Computed values

According to PBE+D3, tetragonal Fe₂As (P4/nmm, No. 129) (remark: in its own antiferromagnetic order) has a magnetic moment of 0.00 Bohr magnetons per atom.

According to r2SCAN+D3, rock salt CaSe has a TO phonon frequency at Γ of 187 1/cm. Experiment gives CaSe (Fm-3m) a zone-centre TO phonon of 168 cm⁻¹.

According to vdW-DF3-opt2, tetragonal MnGeP₂ (I-42d, No. 122) has a m_spin(Mn) of 3.29 μ_B.

At the vdW-DF2 level, rhombohedral AsI₃ (R-3, No. 148) shows a lattice constant a of 7.504 Å and a lattice constant c of 22.048 Å. Experimentally, it has a = 7.187, c = 21.39 Å (BiI3 type, rhombohedral, hexagonal axes).

According to optB88-vdW, geikielite (TiMgO₃) (remark: without LO-TO splitting) has a top zone-centre optical mode of 697 1/cm. Experiment gives it a highest zone-centre phonon of 714 cm⁻¹ (powder, 293 K, Raman spectroscopy).

According to vdW-DF3-opt2, zinc blende GaP has a lattice constant a of 5.476 Å. Measurements on GaP (F-43m) find a = 5.44 Å (zincblende, 298 K).

At the BEEF-vdW level, cubic NbKO₃ shows a calculated lowest direct bandgap of 2.21 eV.

At the HSEsol level, 2H-AlN shows an E_f of -1.60 eV/atom. Measurements on it find a formation enthalpy of -76.1 kcal/mol (298 K, dissociation pressure).

According to revPBE, face-centered cubic Pd has a volume per atom of 15.7 Å³/atom. As measured, it has a volume of 14.75 Å³/atom (diffraction).

According to B3LYP, mohite (SnCu₂S₃) has a calculated lowest direct bandgap of 0.91 eV.

At the PBE0 level, rock salt AgBr shows a frequency of the highest optical mode at Γ with LO–TO splitting of 124 1/cm and an ωLO(Γ) of 124 1/cm. Experimentally, AgBr (Fm-3m) has a zone-centre LO phonon of 135 cm⁻¹ (NaCl type, infrared reflectivity oscillator fit).

At the HSE level, B1 LiF shows an εs of 10.1. As measured, it has a static permittivity of 8.9 (table mostly at 300 K).